Q: What does DFT (r2SCAN) give for ZrSiS (P4/nmm)?
A: The calculated band gap Eg is 0.00 eV.
Measurements on it find a band gap of 0 eV (tetragonal layered, metallic, no gap).